According to MACE-MPA-0+D3(BJ) (machine-learned potential), SrAl2HfO6 (strontium aluminum hafnium oxide) in I-42m (remark: without LO-TO splitting) has a maximum zone-center phonon frequency (no LO-TO splitting) of 766 cm^-1.
At the PBE level, wurtzite tin carbide shows a lowest zone-centre optic mode frequency (negative when imaginary) of 97.74 cm^-1.
At the GW (G₀W₀@PBE) level, HgTe in P3221 shows a calculated band gap of 1.0 eV. Measurements on HgTe (F-43m) find a band gap of 0 eV (a semimetal, at an unstated temperature).
At the PBEsol level, C11b Cr2Al in I4/mmm shows a lowest zone-centre optic mode frequency (negative when imaginary) of 213.3 cm^-1.
At the PBEsol level, Ga2AlAs3 (gallium aluminum arsenide) in I-4m2 shows a polycrystalline longitudinal sound velocity of 5.193 km/s, a transverse sound velocity v_t of the polycrystalline aggregate of 2.982 km/s and a Debye characteristic temperature from elastic data of 346.0 K.
At the SevenNet-l3i5 (machine-learned potential) level, BaSrRu2O6 (barium strontium ruthenium oxide) in Imm2 (-2% biaxial strain in the (001) plane) shows an elastic strain energy of 8.009 meV/atom and a mean in-plane stress σ_∥ (positive = tensile) of -4.894 GPa.
According to PET-OMAD-S (machine-learned potential), Zr3Mo2AlN6 in P3m1 (+3% uniaxial strain along [0001]) has an elastic strain energy of 14.12 meV/atom and a uniaxial stress (+ tensile, − compressive) of 14.82 GPa.
According to revPBE+D3(BJ), NaGaSe2 (sodium gallium selenide) in P-6m2 (remark: doubtful: the cell isn't fully relaxed) has a N(E) within ~0.2 eV of E_F of 0.534 states/eV per atom.
According to r2SCAN+D3(BJ), MoW3S4Te4 in Pm (+1% uniaxial strain along [010]) has a lattice parameter along the a axis of 5.898 angstrom, a b-axis length of 3.372 angstrom, a lattice parameter c of 13.48 angstrom, a mass density of 7.969 g cm⁻³, an average distance from each atom to its closest neighbor of 2.548 angstrom and a minimum distance from Te to its nearest neighbors of 2.699 angstrom.
According to PBE, ordered Ta0.5Nb0.5Co3 in P4/mmm (at 4 GPa) has a N(E) within ~0.2 eV of E_F of 0.967 states/eV per atom.
According to PBE, Sc2In2AlN5 (scandium indium aluminum nitride) in C2/m (+1.5% uniaxial strain along [010]) has an electron effective mass of 0.54 m0.
According to PBE0@PBE, β-tridymite silica in P63/mmc (-3% biaxial strain in the (11-20) plane) has a calculated band gap of 7.8 eV. Experimentally, unstrained SiO2 (amorphous) has a band gap of 8.8 eV (photoconductivity threshold taken as the gap).